* ZnTe (zinc telluride): WC calculated minimum direct band gap 1.238 eV; vs lab value: band gap = 2.26 eV (bulk)
* trigonal Ga₃AlAs₄ (gallium aluminum arsenide) (#156): PBEsol lowest zone-center optical phonon frequency (negative if imaginary) 49.70 cm-1
* tetragonal LaCuMo₂O₆ (lanthanum copper molybdenum oxide) (#123): PBEsol density of states within about 0.2 eV of the Fermi energy 0.394 states/eV per atom
* trigonal As₂Ga₂InSb (#156): revTPSS calculated E_g 0.00 eV
* PtS₂Se₂Sn, two-dimensional crystal, ε_biax = +1.2% in plane: HSEsol calculated minimum direct band gap 2.089 eV
* hexagonal CMn₂O (#187): PBEsol+U (remark: doubtful) average volume per atom 10.5 Å3/atom
* ferroelectric lithium tantalate, under biaxial strain of +2.4% in the (0001) plane: PET-OMat-S (machine-learned potential) strain energy 7.870 meV per atom, average of the two in-plane principal stresses (tension taken as positive) 4.634 GPa
* Sr2OCl2 (Cmmm), at 6 GPa: PBEsol average volume per atom 20.9 Å3/atom
* monoclinic YScInN₃ (yttrium scandium indium nitride) (#12): LDA calculated E_g 1.04 eV
* trigonal tellurium, at 1.5 GPa: PBE+D3(BJ) (remark: without LO-TO splitting) top zone-centre optical mode 127 cm-1; vs lab value: Te (P3221) at ambient pressure: highest zone-centre phonon = 141 cm⁻¹ (Raman at room temperature)
* monoclinic CPb₂Si (#8): LDA (remark: without LO-TO splitting) top zone-centre optical mode 772 cm-1
* TaNb3N4 (Pmm2): PBE average volume per atom 10.9 Å3/atom